Relaxed structures from a DFT study of Ni on Ge's site in GeSi (F-43m)

They can include metastable forms and reference structures, such as a clean host or a free molecule. Learned potentials proposed many of the starting structures, and made any amorphous part.

A periodic cell (Ge63NiSi64, charge -2), relaxed in r2SCAN with forces of up to 0.16 eV/Å left:
128
Lattice="-11.0936 0 11.0936 0 11.0936 11.0936 -11.0936 11.0936 0" pbc="T T T"
Ge -5.56 2.782 2.779
Ge -2.779 5.553 2.776
Si -9.708 9.721 4.139
Si -4.17 4.17 4.169
Si -6.945 6.942 4.16
Si -12.491 12.5 4.153
Ge -8.335 8.331 5.543
Ge -11.099 11.104 5.535
Ge -2.78 2.779 5.556
Ge -5.558 5.556 5.554
Si -6.945 4.162 6.941
Si -9.71 6.934 6.936
Si -4.163 6.941 6.94
Si -12.483 9.717 6.927
Si -6.938 9.709 6.932
Si -15.269 12.488 6.938
Si -9.709 12.486 6.929
Si -12.485 15.265 6.936
Ge -5.572 2.766 8.337
Ge -8.338 5.537 8.335
Ge -2.769 5.561 8.332
Ge -11.102 8.324 8.321
Ge -5.55 8.33 8.329
Ge -13.876 11.096 8.321
Ge -8.321 11.101 8.322
Ge -11.094 13.874 8.321
Si -9.719 4.13 9.719
Si -12.481 6.929 9.712
Si -6.936 6.93 9.708
Si -15.266 9.707 9.707
Si -9.707 9.708 9.708
Si -4.145 9.716 9.703
Si -18.073 12.468 9.711
Si -12.486 12.486 9.707
Si -6.928 12.486 9.71
Si -15.263 15.26 9.706
Si -9.707 15.268 9.706
Si -12.469 18.063 9.698
Ni -11.001 0.01 11.014
Ge -11.105 5.53 11.102
Ge -13.875 8.319 11.094
Ge -8.319 8.321 11.1
Ge -16.663 11.092 11.092
Ge -11.097 11.097 11.095
Ge -5.532 11.104 11.098
Ge -19.487 13.801 11.132
Ge -13.874 13.873 11.097
Ge -8.321 13.876 11.092
Ge -16.64 16.646 11.105
Ge -11.092 16.665 11.09
Ge -13.795 19.496 11.107
Si -12.324 21.04 12.309
Si -20.99 12.35 12.405
Si -12.495 4.145 12.496
Si -15.268 6.938 12.487
Si -9.713 6.927 12.478
Si -18.068 9.71 12.47
Si -12.485 9.706 12.482
Si -6.928 9.717 12.479
Si -15.265 12.478 12.476
Si -9.706 12.486 12.482
Si -4.155 12.505 12.49
Si -18.05 15.231 12.467
Si -12.476 15.266 12.473
Si -6.938 15.269 12.483
Si -15.218 18.064 12.457
Si -9.701 18.065 12.466
Ge -19.457 11.133 13.83
Ge -2.727 11.093 13.816
Ge -11.111 19.504 13.785
Ge -16.66 8.338 13.861
Ge -11.096 8.317 13.871
Ge -5.527 8.329 13.858
Ge -13.873 11.096 13.869
Ge -8.321 11.097 13.874
Ge -22.164 13.852 13.855
Ge -16.647 13.87 13.868
Ge -11.098 13.872 13.869
Ge -19.413 16.632 13.864
Ge -13.861 16.659 13.859
Ge -8.339 16.655 13.861
Si -18.036 12.469 15.241
Si -20.813 15.25 15.246
Si -15.245 15.258 15.246
Si -18.016 18.028 15.237
Si -12.455 18.064 15.213
Si -15.224 20.823 15.225
Si -12.488 6.937 15.265
Si -15.261 9.709 15.259
Si -9.709 9.706 15.261
Si -12.479 12.479 15.259
Si -6.94 12.489 15.267
Si -9.711 15.26 15.26
Ge -16.643 11.103 16.644
Ge -19.413 13.867 16.627
Ge -13.867 13.869 16.648
Ge -22.18 16.638 16.635
Ge -16.637 16.639 16.635
Ge -11.104 16.648 16.64
Ge -19.401 19.404 16.634
Ge -13.856 19.419 16.617
Ge -16.629 22.182 16.627
Ge -13.862 8.337 16.657
Ge -11.096 11.091 16.656
Ge -8.342 13.86 16.661
Si -15.239 12.468 18.037
Si -18.025 15.245 18.022
Si -20.802 18.02 18.015
Si -15.236 18.026 18.013
Si -18.018 20.801 18.018
Si -12.472 9.711 18.064
Si -9.712 12.463 18.067
Si -12.463 15.227 18.052
Ge -16.629 13.867 19.409
Ge -19.403 16.642 19.403
Ge -13.863 16.631 19.411
Ge -22.131 19.422 19.417
Ge -16.633 19.401 19.399
Ge -19.432 22.127 19.431
Ge -13.83 11.13 19.459
Ge -11.128 13.792 19.49
Si -15.247 15.249 20.808
Si -18.015 18.021 20.8
Si -20.883 20.85 20.883
Si -12.411 12.346 20.997
Ge -19.418 19.421 22.127
Ge -13.856 13.857 22.165
Ge -16.635 16.637 22.177

A periodic cell (Ge63NiSi64), relaxed in r2SCAN:
128
Lattice="-11.0936 0 11.0936 0 11.0936 11.0936 -11.0936 11.0936 0" pbc="T T T"
Ni -0.034 0.032 0.039
Ge -5.55 5.551 -0.001
Ge -8.321 5.548 2.771
Si -9.709 9.709 4.146
Si -12.474 12.477 4.14
Si -4.156 4.157 4.154
Si -6.932 6.934 4.156
Ge -8.319 2.775 5.545
Ge -2.766 2.77 5.537
Ge -11.091 5.548 5.548
Ge -5.543 5.546 5.542
Ge -0.001 5.552 5.55
Ge -13.867 8.323 5.546
Ge -8.32 8.323 5.539
Ge -11.093 11.094 5.536
Ge -5.547 11.095 5.547
Ge -5.552 0.004 5.551
Si -6.932 4.16 6.931
Si -9.705 6.936 6.93
Si -4.158 6.934 6.931
Si -12.478 9.712 6.931
Si -6.932 9.708 6.929
Si -15.252 12.483 6.929
Si -9.708 12.479 6.93
Si -12.481 15.254 6.93
Ge -5.546 2.775 8.318
Ge -13.867 5.548 8.322
Ge -8.319 5.547 8.317
Ge -2.772 5.548 8.319
Ge -16.648 8.328 8.326
Ge -11.093 8.323 8.316
Ge -5.543 8.323 8.316
Ge -13.867 11.096 8.318
Ge -8.319 11.094 8.317
Ge -11.093 13.868 8.318
Ge -8.328 16.652 8.327
Ge -8.363 0.001 8.363
Si -9.706 4.154 9.705
Si -12.477 6.936 9.706
Si -6.933 6.936 9.703
Si -15.255 9.714 9.709
Si -9.706 9.708 9.704
Si -4.15 9.709 9.706
Si -18.035 12.485 9.707
Si -12.48 12.482 9.706
Si -6.931 12.478 9.707
Si -15.254 15.255 9.706
Si -9.711 15.256 9.71
Si -12.484 18.037 9.708
Ge -11.091 5.544 11.091
Ge -5.55 5.549 11.088
Ge -13.867 8.323 11.091
Ge -8.318 8.323 11.091
Ge -16.647 11.097 11.093
Ge -11.093 11.095 11.092
Ge -5.538 11.093 11.092
Ge -19.434 13.847 11.101
Ge -13.868 13.868 11.093
Ge -8.319 13.867 11.092
Ge -11.096 16.647 11.095
Ge -13.846 19.436 11.102
Si -20.861 12.379 12.389
Si -12.385 20.874 12.382
Si -12.473 4.144 12.472
Si -15.251 6.933 12.478
Si -9.707 6.937 12.476
Si -18.036 9.71 12.481
Si -12.481 9.708 12.48
Si -6.932 9.711 12.478
Si -15.255 12.481 12.479
Si -9.706 12.482 12.48
Si -4.142 12.476 12.473
Si -18.035 15.25 12.486
Si -12.48 15.254 12.479
Si -6.932 15.255 12.479
Si -15.25 18.032 12.484
Si -9.71 18.038 12.482
Ge -22.167 13.834 13.83
Ge -11.106 19.436 13.844
Ge -13.834 22.173 13.833
Ge -13.86 5.539 13.858
Ge -8.322 5.55 13.867
Ge -16.64 8.321 13.863
Ge -11.092 8.323 13.866
Ge -5.547 8.323 13.866
Ge -19.425 11.103 13.852
Ge -13.868 11.096 13.867
Ge -8.319 11.096 13.867
Ge -16.641 13.869 13.867
Ge -11.094 13.868 13.867
Ge -5.539 13.863 13.858
Ge -13.866 16.643 13.866
Si -12.48 6.932 15.25
Si -20.8 15.25 15.246
Si -12.484 18.032 15.249
Si -15.248 20.799 15.248
Si -15.256 9.709 15.253
Si -9.71 9.714 15.255
Si -18.03 12.488 15.252
Si -12.479 12.48 15.255
Si -6.93 12.483 15.251
Si -15.255 15.258 15.257
Si -9.708 15.255 15.253
Si -18.03 18.032 15.259
Ge -13.865 8.32 16.637
Ge -8.327 8.328 16.647
Ge -11.095 11.096 16.647
Ge -19.415 13.871 16.639
Ge -13.866 13.868 16.642
Ge -16.643 16.644 16.643
Si -12.484 9.709 18.034
Si -15.251 12.487 18.03
Si -9.707 12.485 18.035
Si -12.483 15.249 18.035
Si -18.032 15.262 18.033
Si -20.807 18.05 18.047
Si -15.259 18.032 18.031
Si -18.049 20.805 18.049
Ge -13.852 11.102 19.426
Ge -11.101 13.845 19.435
Ge -16.639 13.87 19.415
Ge -11.091 8.365 19.456
Si -15.244 15.248 20.8
Si -18.048 18.05 20.807
Si -12.384 12.373 20.864
Si -20.94 20.941 20.934
Ge -13.828 13.829 22.167
Ge -19.459 19.46 22.183

A periodic cell (Ge63NiSi64, charge -1, atomic moments summing to 0.6 μB), relaxed in r2SCAN:
128
Lattice="-11.0936 0 11.0936 0 11.0936 11.0936 -11.0936 11.0936 0" pbc="T T T"
Si -9.706 9.713 4.149
Si -4.163 4.163 4.161
Si -6.939 6.937 4.157
Si -12.482 12.491 4.151
Ge -5.543 -0.001 5.542
Ge -2.774 2.776 5.549
Ge -5.549 5.553 5.548
Ge -13.863 8.324 5.539
Ge -8.326 8.324 5.546
Ge -11.096 11.098 5.538
Si -6.937 4.16 6.934
Si -9.708 6.929 6.935
Si -4.159 6.938 6.937
Si -12.478 9.711 6.931
Si -6.936 9.71 6.934
Si -15.26 12.485 6.935
Si -9.71 12.484 6.929
Si -12.482 15.26 6.934
Ge -5.557 2.771 8.329
Ge -8.329 5.535 8.329
Ge -11.096 8.319 8.32
Ge -5.548 8.324 8.323
Ge -13.871 11.094 8.319
Ge -8.323 11.1 8.32
Ge -11.094 13.872 8.321
Ge -13.862 16.648 8.328
Si -9.716 4.135 9.714
Si -12.48 6.928 9.709
Si -6.937 6.931 9.707
Si -15.257 9.708 9.709
Si -9.707 9.707 9.705
Si -4.15 9.712 9.704
Si -18.051 12.474 9.709
Si -12.483 12.482 9.705
Si -6.931 12.484 9.707
Si -15.257 15.257 9.707
Si -9.708 15.264 9.706
Si -12.474 18.053 9.703
Ni -11.063 0.012 11.071
Ge -11.099 5.535 11.097
Ge -5.546 5.551 11.097
Ge -13.868 8.319 11.093
Ge -8.322 8.32 11.095
Ge -16.651 11.094 11.094
Ge -11.096 11.095 11.094
Ge -5.538 11.099 11.093
Ge -19.46 13.819 11.117
Ge -13.867 13.871 11.094
Ge -8.323 13.872 11.092
Ge -11.093 16.657 11.092
Ge -13.819 19.469 11.104
Si -20.921 12.367 12.41
Si -12.362 20.959 12.359
Si -12.484 4.141 12.483
Si -15.258 6.934 12.481
Si -9.71 6.928 12.478
Si -18.048 9.71 12.477
Si -12.482 9.706 12.481
Si -6.931 9.712 12.476
Si -15.258 12.481 12.477
Si -9.706 12.482 12.481
Si -4.152 12.49 12.482
Si -18.042 15.241 12.474
Si -12.478 15.263 12.477
Si -6.936 15.26 12.48
Si -15.235 18.053 12.469
Si -9.706 18.055 12.472
Ge -19.438 11.114 13.845
Ge -22.166 13.846 13.849
Ge -11.106 19.47 13.817
Ge -13.833 22.183 13.833
Ge -13.866 5.545 13.864
Ge -16.648 8.327 13.862
Ge -11.093 8.319 13.868
Ge -5.541 8.325 13.863
Ge -13.868 11.097 13.867
Ge -8.32 11.094 13.869
Ge -16.644 13.87 13.867
Ge -11.095 13.871 13.866
Ge -5.551 13.869 13.866
Ge -19.413 16.637 13.867
Ge -8.33 16.65 13.86
Ge -13.863 16.656 13.862
Si -18.033 12.478 15.246
Si -20.806 15.252 15.249
Si -15.249 15.26 15.248
Si -18.023 18.028 15.25
Si -12.47 18.053 15.232
Si -15.239 20.808 15.238
Si -12.483 6.934 15.256
Si -15.258 9.71 15.254
Si -9.709 9.708 15.257
Si -12.48 12.483 15.256
Si -6.936 12.484 15.258
Si -9.709 15.26 15.255
Ge -11.091 5.549 16.64
Ge -13.866 8.327 16.643
Ge -16.642 11.1 16.642
Ge -11.096 11.095 16.647
Ge -19.412 13.87 16.634
Ge -13.868 13.871 16.644
Ge -8.331 13.865 16.647
Ge -16.638 16.64 16.64
Ge -11.1 16.645 16.638
Ge -19.41 19.412 16.64
Si -12.479 9.709 18.042
Si -15.245 12.478 18.034
Si -9.711 12.475 18.047
Si -12.474 15.24 18.041
Si -18.028 15.255 18.028
Si -20.804 18.036 18.029
Si -15.25 18.029 18.024
Si -18.032 20.804 18.031
Ge -13.844 11.111 19.438
Ge -16.635 13.87 19.411
Ge -13.867 16.635 19.412
Ge -19.411 16.65 19.411
Ge -22.159 19.44 19.43
Ge -16.641 19.414 19.41
Ge -19.442 22.159 19.438
Ge -11.118 13.817 19.459
Si -15.247 15.247 20.806
Si -18.031 18.038 20.804
Si -12.402 12.357 20.921
Si -20.905 20.894 20.892
Ge -13.843 13.839 22.166
Ge -16.641 16.641 22.182
Ge -19.438 19.445 22.154

A periodic cell (Ge26NiSi27, charge -2), relaxed in HSE06 with forces of up to 0.13 eV/Å left:
54
Lattice="-8.3202 0 8.3202 0 8.3202 8.3202 -8.3202 8.3202 0" pbc="T T T"
Si -6.92 6.94 4.124
Si -9.687 9.72 4.127
Si -4.161 4.167 4.158
Ge -5.549 5.558 5.549
Ge -8.314 8.312 5.529
Ge -11.112 11.056 5.534
Ge -8.314 13.868 5.576
Si -6.926 4.145 6.929
Si -9.706 6.939 6.934
Si -4.119 6.939 6.918
Si -6.924 9.705 6.928
Si -9.728 12.458 6.913
Si -12.521 9.715 6.956
Ni -8.312 0.082 8.326
Ge -8.319 5.532 8.322
Ge -11.114 8.31 8.326
Ge -5.524 8.31 8.314
Ge -8.322 11.085 8.32
Ge -11.047 13.878 8.333
Ge -5.593 13.881 8.3
Ge -13.889 11.092 8.381
Si -9.457 15.278 9.478
Si -15.364 9.618 9.621
Si -9.714 4.144 9.712
Si -12.527 6.943 9.719
Si -6.931 6.939 9.707
Si -9.715 9.704 9.714
Si -4.122 9.716 9.688
Si -12.468 12.5 9.705
Si -6.917 12.464 9.722
Ge -10.98 16.623 10.986
Ge -11.097 5.559 11.084
Ge -8.326 8.31 11.112
Ge -13.902 8.392 11.066
Ge -16.585 11.102 11.082
Ge -11.104 11.094 11.109
Ge -5.534 11.061 11.102
Ge -13.851 13.878 11.107
Ge -8.334 13.87 11.062
Si -9.726 6.938 12.512
Si -12.477 9.678 12.482
Si -6.951 9.718 12.512
Si -15.25 12.498 12.491
Si -9.701 12.494 12.477
Si -12.476 15.299 12.484
Ge -11.059 8.388 13.898
Ge -13.849 11.093 13.857
Ge -8.373 11.091 13.887
Ge -11.104 13.872 13.86
Ge -13.979 16.622 13.975
Si -9.589 9.604 15.349
Si -12.486 12.495 15.264
Si -15.508 15.276 15.476
Ge -11.065 11.082 16.582

A periodic cell (Ge26NiSi27, charge -3, net moment 1 μB), relaxed in HSE06 with forces of up to 0.15 eV/Å left:
54
Lattice="-8.3202 0 8.3202 0 8.3202 8.3202 -8.3202 8.3202 0" pbc="T T T"
Ge -5.544 2.775 2.774
Si -6.925 6.947 4.118
Si -9.702 9.727 4.137
Si -4.156 4.185 4.164
Ge -8.312 8.323 5.534
Ge -5.549 5.576 5.558
Ge -11.088 11.095 5.554
Si -6.917 4.144 6.934
Si -9.703 6.942 6.938
Si -4.109 6.943 6.936
Si -12.506 9.726 6.94
Si -6.918 9.718 6.935
Si -9.707 12.513 6.934
Ni -8.305 0.053 8.335
Ge -8.312 5.535 8.328
Ge -11.107 8.323 8.329
Ge -5.518 8.322 8.327
Ge -8.313 11.107 8.328
Ge -13.885 11.074 8.385
Ge -11.043 13.898 8.38
Si -9.52 15.367 9.537
Si -15.379 9.605 9.591
Si -9.708 4.144 9.722
Si -12.523 6.947 9.715
Si -6.921 6.941 9.719
Si -9.705 9.717 9.722
Si -4.119 9.725 9.716
Si -12.47 12.49 9.698
Si -6.923 12.519 9.717
Ge -11.024 16.597 11.042
Ge -11.084 5.576 11.09
Ge -8.312 8.322 11.122
Ge -13.905 8.4 11.057
Ge -16.579 11.077 11.078
Ge -11.101 11.099 11.123
Ge -13.848 13.859 11.113
Ge -8.371 13.899 11.059
Si -9.705 6.943 12.53
Si -12.469 9.669 12.491
Si -6.922 9.726 12.52
Si -15.262 12.489 12.49
Si -9.675 12.485 12.493
Si -12.47 15.285 12.491
Ge -11.039 8.394 13.921
Ge -13.837 11.099 13.859
Ge -8.365 11.068 13.907
Ge -16.582 13.895 13.914
Ge -11.093 13.855 13.868
Ge -13.919 16.596 13.935
Si -12.468 12.486 15.286
Si -9.557 9.587 15.395
Si -15.431 15.366 15.432
Ge -11.051 11.066 16.592
Ge -13.905 13.901 16.588

A periodic cell (Ge26NiSi27, charge -4), relaxed in HSE06:
54
Lattice="-8.3202 0 8.3202 0 8.3202 8.3202 -8.3202 8.3202 0" pbc="T T T"
Ge -5.559 2.805 2.762
Si -6.931 6.953 4.105
Si -9.712 9.736 4.134
Si -4.155 4.2 4.164
Ge -8.317 8.327 5.53
Ge -5.554 5.59 5.558
Ge -11.072 11.124 5.565
Si -6.912 4.136 6.928
Si -9.702 6.938 6.938
Si -4.101 6.948 6.942
Si -12.501 9.738 6.929
Si -6.922 9.724 6.935
Si -9.696 12.56 6.946
Ge -8.312 5.522 8.328
Ge -11.106 8.328 8.325
Ge -5.519 8.326 8.331
Ge -8.312 11.126 8.327
Ni -8.305 16.588 8.338
Ge -13.905 11.047 8.393
Ge -11.044 13.918 8.416
Si -15.436 9.547 9.522
Si -9.583 15.443 9.59
Si -9.713 4.135 9.728
Si -6.923 6.937 9.718
Si -12.53 6.951 9.709
Si -9.702 9.724 9.721
Si -4.124 9.737 9.726
Si -12.478 12.472 9.683
Si -6.934 12.567 9.706
Ge -13.926 8.415 11.031
Ge -11.078 5.59 11.089
Ge -8.308 8.326 11.126
Ge -16.567 11.045 11.052
Ge -11.104 11.095 11.13
Ge -13.859 13.832 11.104
Ge -8.407 13.925 11.051
Ge -11.076 16.585 11.089
Si -9.697 6.947 12.544
Si -12.468 9.649 12.492
Si -6.912 9.737 12.52
Si -15.281 12.473 12.482
Si -9.653 12.468 12.5
Si -12.472 15.248 12.491
Ge -11.015 8.409 13.947
Ge -8.376 11.036 13.932
Ge -13.833 11.096 13.854
Ge -11.083 13.827 13.874
Ge -16.544 13.92 13.923
Ge -13.87 16.587 13.889
Si -12.46 12.469 15.303
Si -15.369 15.444 15.382
Si -9.497 9.528 15.466
Ge -11.031 11.038 16.584
Ge -13.905 13.924 16.554

A periodic cell (Ge26NiSi27, net moment 2 μB), relaxed in HSE06 with forces of up to 0.17 eV/Å left:
54
Lattice="-8.3202 0 8.3202 0 8.3202 8.3202 -8.3202 8.3202 0" pbc="T T T"
Ge -5.558 5.558 0.003
Ge -2.739 0.029 2.741
Ge -5.542 2.775 2.777
Ge -8.315 5.551 2.772
Si -6.922 6.949 4.145
Si -4.162 4.173 4.158
Si -9.695 9.717 4.162
Ge -2.781 2.775 5.539
Ge -5.544 5.562 5.543
Ge -0.012 5.552 5.546
Ge -8.314 8.315 5.545
Ge -5.542 11.089 5.547
Ge -5.582 0.029 5.578
Ge -8.331 2.764 5.571
Ge -11.088 5.547 5.554
Si -6.929 4.164 6.926
Si -9.703 6.941 6.94
Si -4.145 6.95 6.92
Si -12.483 9.717 6.945
Si -6.932 9.708 6.935
Si -9.711 12.473 6.929
Ge -11.064 2.759 8.309
Ge -5.568 2.768 8.326
Ge -8.319 5.54 8.32
Ge -2.765 5.557 8.309
Ge -11.101 8.316 8.326
Ge -5.54 8.316 8.316
Ge -8.319 11.092 8.321
Ni -8.309 16.613 8.331
Si -15.347 9.63 9.626
Si -9.621 15.266 9.63
Si -9.715 4.165 9.71
Si -12.499 6.948 9.717
Si -6.936 6.94 9.701
Si -9.707 9.707 9.706
Si -4.156 9.72 9.694
Si -12.482 12.473 9.717
Si -6.93 12.478 9.71
Ge -8.316 2.773 11.077
Ge -5.549 5.55 11.09
Ge -11.099 5.562 11.094
Ge -8.324 8.316 11.096
Ge -13.89 8.365 11.072
Ge -11.093 11.088 11.099
Si -9.721 6.95 12.491
Si -12.477 9.7 12.483
Si -6.947 9.72 12.48
Si -15.243 12.473 12.478
Si -9.711 12.473 12.488
Si -12.478 15.24 12.483
Ge -11.064 8.365 13.894
Si -9.599 9.611 15.35
Si -12.473 12.472 15.251
Si -15.344 15.266 15.327

A periodic cell (Ge26NiSi27, charge -1, net moment 1 μB), relaxed in HSE06:
54
Lattice="-8.3202 0 8.3202 0 8.3202 8.3202 -8.3202 8.3202 0" pbc="T T T"
Ge -2.775 0.012 2.772
Ge -5.557 2.793 2.767
Si -6.932 6.952 4.141
Si -4.162 4.18 4.159
Si -9.708 9.723 4.16
Ge -5.545 0.012 5.546
Ge -5.551 5.565 5.544
Ge -8.321 8.321 5.544
Ge -2.766 2.793 5.551
Si -6.929 4.161 6.925
Si -9.708 6.935 6.932
Si -4.148 6.951 6.927
Si -12.477 9.724 6.931
Si -6.929 9.718 6.928
Si -9.701 12.506 6.939
Ge -8.319 5.539 8.321
Ge -11.095 8.321 8.319
Ge -5.545 8.32 8.321
Ge -13.897 11.065 8.328
Ge -8.32 11.096 8.32
Ge -11.091 13.881 8.334
Ni -8.309 16.535 8.33
Si -15.359 9.617 9.601
Si -9.715 4.161 9.712
Si -6.932 6.936 9.709
Si -12.495 6.952 9.71
Si -9.711 9.717 9.712
Si -4.164 9.725 9.708
Si -12.493 12.467 9.697
Si -6.941 12.509 9.699
Si -9.687 15.302 9.683
Ge -11.093 5.565 11.093
Ge -8.319 8.32 11.097
Ge -13.896 8.366 11.063
Ge -16.629 11.065 11.062
Ge -11.1 11.097 11.106
Ge -13.866 13.855 11.095
Ge -8.341 13.88 11.089
Si -9.711 6.952 12.497
Si -12.477 9.691 12.483
Si -6.934 9.724 12.481
Si -15.264 12.468 12.467
Si -9.69 12.468 12.497
Si -12.479 15.25 12.481
Ge -11.058 8.366 13.904
Ge -13.856 11.097 13.86
Ge -8.336 11.059 13.903
Ge -16.623 13.881 13.871
Ge -11.094 13.853 13.868
Si -12.463 12.465 15.27
Si -15.274 15.301 15.275
Si -9.588 9.602 15.373
Ge -11.058 11.057 16.628
Ge -13.869 13.881 16.622

A periodic cell (Ge26NiSi27, charge -3, net moment 1 μB), relaxed in DD-RSH-CAM:
54
Lattice="-8.3202 0 8.3202 0 8.3202 8.3202 -8.3202 8.3202 0" pbc="T T T"
Ge -5.557 2.795 2.765
Si -6.935 6.938 4.123
Si -9.708 9.725 4.147
Si -4.156 4.185 4.164
Ge -8.315 8.319 5.537
Ge -5.554 5.567 5.559
Ge -11.075 11.114 5.564
Si -6.921 4.133 6.935
Si -9.701 6.935 6.939
Si -4.119 6.934 6.944
Si -12.49 9.726 6.933
Si -6.926 9.712 6.94
Si -9.693 12.535 6.946
Ni -8.301 0.103 8.336
Ge -8.312 5.527 8.328
Ge -11.101 8.319 8.327
Ge -5.524 8.318 8.33
Ge -8.313 11.111 8.328
Ge -13.871 11.07 8.38
Ge -11.048 13.901 8.396
Si -15.313 9.641 9.647
Si -9.604 15.388 9.607
Si -9.705 4.134 9.719
Si -12.514 6.938 9.707
Si -6.923 6.933 9.718
Si -9.699 9.712 9.717
Si -4.136 9.726 9.723
Si -12.468 12.484 9.693
Si -6.936 12.542 9.705
Ge -11.079 5.567 11.089
Ge -8.309 8.318 11.119
Ge -13.887 8.374 11.073
Ge -16.58 11.068 11.087
Ge -11.094 11.092 11.118
Ge -13.851 13.85 11.111
Ge -8.389 13.908 11.056
Ge -11.064 16.598 11.078
Si -9.695 6.935 12.525
Si -12.468 9.671 12.492
Si -6.918 9.726 12.508
Si -15.27 12.483 12.492
Si -9.666 12.48 12.491
Si -12.469 15.276 12.491
Ge -11.054 8.369 13.908
Ge -13.844 11.092 13.866
Ge -8.367 11.057 13.899
Ge -11.089 13.845 13.87
Ge -16.564 13.902 13.914
Ge -13.881 16.598 13.898
Si -9.617 9.615 15.346
Si -12.47 12.48 15.292
Si -15.349 15.385 15.357
Ge -11.065 11.059 16.595
Ge -13.901 13.906 16.573

A periodic cell (Ge26NiSi27, charge -4), relaxed in DD-RSH-CAM:
54
Lattice="-8.3202 0 8.3202 0 8.3202 8.3202 -8.3202 8.3202 0" pbc="T T T"
Ge -5.56 2.808 2.761
Si -6.932 6.954 4.101
Si -9.712 9.738 4.134
Si -4.156 4.203 4.164
Ge -8.316 8.327 5.529
Ge -5.555 5.593 5.559
Ge -11.071 11.127 5.566
Si -6.911 4.133 6.926
Si -9.701 6.938 6.938
Si -4.098 6.948 6.942
Si -12.501 9.74 6.929
Si -6.921 9.725 6.934
Si -9.694 12.564 6.947
Ge -8.312 5.519 8.328
Ge -11.107 8.328 8.325
Ge -5.517 8.326 8.331
Ge -8.312 11.126 8.327
Ni -8.304 16.582 8.338
Ge -13.909 11.042 8.396
Ge -11.041 13.921 8.421
Si -15.44 9.542 9.517
Si -9.585 15.45 9.591
Si -9.714 4.133 9.728
Si -6.924 6.937 9.718
Si -12.534 6.952 9.708
Si -9.703 9.725 9.722
Si -4.124 9.739 9.726
Si -12.478 12.469 9.68
Si -6.936 12.572 9.704
Ge -13.93 8.42 11.027
Ge -16.564 11.04 11.048
Ge -8.412 13.929 11.047
Ge -11.077 5.592 11.088
Ge -8.309 8.326 11.127
Ge -11.105 11.095 11.132
Ge -13.86 13.828 11.103
Ge -11.078 16.585 11.091
Si -9.697 6.948 12.547
Si -12.468 9.646 12.492
Si -6.912 9.739 12.52
Si -15.285 12.47 12.482
Si -9.649 12.466 12.501
Si -12.472 15.244 12.491
Ge -8.38 11.03 13.937
Ge -13.831 11.096 13.852
Ge -11.082 13.822 13.876
Ge -16.539 13.924 13.925
Ge -13.868 16.587 13.887
Ge -11.011 8.414 13.951
Si -12.46 12.467 15.307
Si -15.368 15.452 15.381
Si -9.491 9.521 15.471
Ge -13.909 13.927 16.549
Ge -11.026 11.032 16.579

A periodic cell (Ge26NiSi27, charge -4, net moment 2 μB), relaxed in DD-RSH-CAM:
54
Lattice="-8.3202 0 8.3202 0 8.3202 8.3202 -8.3202 8.3202 0" pbc="T T T"
Si -6.933 6.945 4.127
Si -9.704 9.724 4.143
Si -4.155 4.183 4.165
Ge -8.31 8.317 5.54
Ge -5.552 5.56 5.557
Ge -11.076 11.098 5.562
Si -6.923 4.145 6.938
Si -9.701 6.946 6.939
Si -4.12 6.941 6.94
Si -12.494 9.725 6.936
Si -6.919 9.726 6.933
Si -9.697 12.526 6.942
Ni -8.304 0.099 8.342
Ge -8.311 5.53 8.329
Ge -11.099 8.317 8.332
Ge -5.526 8.316 8.324
Ge -8.315 11.096 8.326
Ge -13.872 11.071 8.382
Ge -11.051 13.893 8.386
Si -15.311 9.645 9.648
Si -9.601 15.37 9.602
Si -9.702 4.145 9.718
Si -12.511 6.945 9.71
Si -6.923 6.946 9.717
Si -9.706 9.726 9.723
Si -4.131 9.724 9.719
Si -12.47 12.493 9.689
Si -6.934 12.531 9.706
Ge -11.08 5.56 11.09
Ge -8.315 8.315 11.116
Ge -13.884 8.369 11.077
Ge -16.578 11.07 11.086
Ge -11.099 11.097 11.123
Ge -5.555 11.102 11.085
Ge -13.852 13.851 11.11
Ge -8.381 13.901 11.057
Ge -11.059 16.592 11.072
Si -9.698 6.941 12.522
Si -12.467 9.678 12.493
Si -6.92 9.724 12.511
Si -15.274 12.493 12.491
Si -9.662 12.488 12.493
Si -12.47 15.28 12.491
Ge -11.055 8.364 13.905
Ge -13.839 11.097 13.86
Ge -8.366 11.059 13.9
Ge -11.089 13.846 13.871
Ge -16.572 13.896 13.914
Ge -13.887 16.593 13.904
Si -9.614 9.617 15.346
Si -12.469 12.489 15.297
Si -15.358 15.374 15.364
Ge -11.061 11.06 16.593
Ge -13.902 13.902 16.581

A periodic cell (Ge26NiSi27, net moment 2 μB), relaxed in DD-RSH-CAM with forces of up to 0.12 eV/Å left:
54
Lattice="-8.3202 0 8.3202 0 8.3202 8.3202 -8.3202 8.3202 0" pbc="T T T"
Ge -2.771 0.057 2.77
Ge -5.547 2.791 2.774
Ge -8.321 5.544 2.803
Si -6.92 6.962 4.146
Si -4.161 4.185 4.159
Si -9.686 9.731 4.162
Ge -5.551 0.056 5.549
Ge -2.775 2.791 5.544
Ge -5.549 5.571 5.547
Ge -8.313 8.328 5.545
Ge -8.348 2.762 5.585
Ge -11.08 5.556 5.562
Si -6.929 4.162 6.929
Si -9.697 6.951 6.943
Si -4.147 6.961 6.919
Si -6.93 9.722 6.931
Si -9.706 12.489 6.933
Si -12.479 9.73 6.953
Ge -11.055 2.76 8.294
Ge -5.582 2.764 8.346
Ge -13.841 5.545 8.321
Ge -8.319 5.545 8.321
Ge -2.799 5.545 8.317
Ge -11.096 8.328 8.327
Ge -5.545 8.328 8.315
Ge -8.32 11.105 8.32
Ni -8.316 16.468 8.326
Si -15.343 9.633 9.622
Si -9.711 4.161 9.711
Si -6.941 6.95 9.699
Si -12.495 6.962 9.72
Si -9.709 9.722 9.709
Si -4.163 9.732 9.686
Si -12.503 12.457 9.704
Si -6.935 12.492 9.706
Si -9.774 15.167 9.777
Ge -8.291 2.766 11.059
Ge -11.093 5.571 11.09
Ge -5.557 5.557 11.082
Ge -8.326 8.328 11.095
Ge -13.894 8.392 11.067
Ge -11.101 11.102 11.106
Si -9.721 6.96 12.492
Si -12.477 9.685 12.483
Si -6.954 9.732 12.478
Si -15.256 12.459 12.457
Si -9.699 12.459 12.507
Si -12.479 15.236 12.482
Ge -8.32 5.544 13.838
Ge -11.063 8.389 13.897
Ge -13.854 11.102 13.859
Si -15.189 15.169 15.185
Si -9.614 9.631 15.342
Si -12.453 12.459 15.261
